{"compound": "B₃N₂As", "space_group": "R32", "method": "GFN1-xTB (tight binding)", "remark": "doubtful: it relaxed to a cell whose proportions differ from the given one's by over 8%; without LO-TO splitting", "highest zone-center phonon frequency [cm-1]": 1164}
{"compound": "FeCo", "space_group": "Amm2", "method": "PBEsol", "remark": "doubtful", "volume [Å³/atom]": 10, "lab value": "FeCo (Pm-3m): volume = 11.66 Å³/atom (diffraction)"}